Simulation summary

At the HSE level, Ruddlesden-Popper Ba2ZrO4 (I4/mmm) (temperature: 300) shows a lattice thermal cond. κ_latt ∥ c (T = 300 K, HSE06, Boltzmann eq.) of 2.65 W/mK.

At the r²SCAN level, the (111) surface of Ta2NbB2 (P4/mbm) shows an electron work function of 4.51 eV.

At the Boltzmann equation in the hybrid HSE06 level, double perovskite Sr2CuTeO6 (temperature: 300) shows a mean relative phonon linewidth at 300 K (BTE, HSE06) of 5.43 % and a proportion of lattice thermal conductivity due to interband phonon tunnelling at 300 K (Boltzmann transport, HSE06) of 18.80 %.

At the r2SCAN+rVV10 level, W2SeS3 (P3m1) shows a lattice contribution to the thermal conductivity along a at 300 K (Boltzmann transport, r2SCAN functional) of 130.09 W/mK, a lattice contribution to the thermal conductivity along b at 300 K (Boltzmann transport, r2SCAN meta-GGA) of 130.09 W/mK, a κL,c(300 K) from DFT (r2SCAN) + phonon BTE of 1.75 W/mK, a κ-weighted median phonon MFP (r2SCAN, BTE, 300 K) of 267.5 nm, a direction-averaged phonon thermal conductivity of the isotopically pure crystal at 300 K from the Boltzmann transport equation with r2SCAN of 106.92 W/mK and a four-phonon (4ph) share of scattering among the phonons responsible for heat transport at 300 K from the Peierls–Boltzmann equation in r2SCAN of 4.8 %.

At the r²SCAN level, SrZr4(AsO4)6 (R-3) shows a total magnetic moment per atom of 0.00 μ_B/atom.

According to HSE, InAlN2 (Pna21) has a BTE-calculated a-axis lattice thermal conductivity κL at T = 300 K at the HSE06 level of 52.60 W/mK, a lattice contribution to the thermal conductivity along b at 300 K (Boltzmann transport, HSE06 hybrid functional) of 56.27 W/mK, a lattice thermal cond. κ_latt ∥ c (T = 300 K, HSE06, Boltzmann eq.) of 55.62 W/mK, a MFP below which phonons contribute 50% of κ_lat at 300 K (HSE06, BTE) of 594.1 nm, a HSE06-BTE average κ_lat at 300 K with no isotope scattering of 55.09 W/mK and a four-phonon scattering fraction for heat-carrying phonons at 300 K (BTE, HSE06) of 2.9 %.

At the r²SCAN level, NbVInC (P-3m1) (remark: the magnetic order is undecided) shows a total magnetic moment per atom of 0.00 μ_B/atom.

According to MPB, on r2SCAN, Sr3Sn2O7 (Cmcm) (gap: own) has a min. wavelength for anomalous dispersion (negative β2) in a waveguide of 724 nm.

According to r²SCAN, U2NiGe2 (C2/m) has an incompressibility of 97 GPa.

At the r²SCAN level, Ba3MoN3 (P63/m) shows an atomic volume of 24.6 Å³/atom.

At the r²SCAN level, LaRh6Ge4 (P-6m2) shows a total magnetic moment per atom of 0.00 μ_B/atom.

According to r²SCAN, Sr2CdAs2 (Cmc21) has a calculated density of 5.01 g/cm3, a signed distance to the hull of all other phases (positive above) of -77 meV/atom and a crystal binding energy relative to isolated atoms of 3.23 eV per atom.

According to r²SCAN, the (110) face of SrVS3 (Cmc21) (remark: perhaps lowered by a distortion) has a surface energy of 0.31 J/m2.

At the r²SCAN level, TlLaS2 (R-3m) shows an atomic volume of 29.4 Å³/atom.

At the HSE06+D3 level, β-GaSe (P63/mmc) shows a total magnetic moment per atom of 0.00 μ_B/atom.

According to r²SCAN, Hf4CoGa (P4/mcc) has an atomic volume of 18.8 Å³/atom.

According to r²SCAN, the (100) face of LiB6 (Pm-3m) has a surface energy of 1.20 J/m2.

According to r²SCAN, Sr5(AsO4)3F (P63/m) has an atomic volume of 15.3 Å³/atom. Measurements on Sr5(AsO4)3F (P63/m) find a volume of 15.22 Å³/atom (294 K, diffraction).

At the r²SCAN level, HfCrB4 (P6/mmm) shows a calculated density of 8.54 g/cm3, a signed distance to the hull of all other phases (positive above) of 34 meV/atom, a crystal binding energy relative to isolated atoms of 6.44 eV per atom and an electronic DOS g(EF) of 0.21 per eV per atom.

At the r²SCAN level, rhombohedral perovskite BiAlO3 shows an incompressibility of 133 GPa.

According to HSE, PbAl2O4 (Ama2) has a calculated smallest direct band-gap energy Eg,dir of 5.32 eV, a calculated electronic band gap Eg with SOC included of 5.07 eV, a calculated density of 5.38 g/cm3 and a signed distance to the hull of all other phases (positive above) of -5 meV/atom. In experiments on PbAl2O4 (P21), the density is 5640 kg/m³, or 5.64 g/cm³.

At the r²SCAN level, BaBi2O6 (P-31m) shows an E_f of -1.50 eV per atom.

At the r²SCAN level, Sc4ZrN4 (Cm) shows an atomic volume of 12.9 Å³/atom.

According to HSE, SnVO4 (Cmmm) has a band strength A of the most intense infrared absorption with the HSE06 hybrid functional of 2471 km/mol per formula unit, a volume-normalised total infrared band strength at the HSE06 level of 134.46 km/mol per Å³, a fraction of the total IR intensity in the strongest line (HSE06) of 28 % and an ω_max(Γ) in HSE06 without LO-TO splitting of 809 cm-1.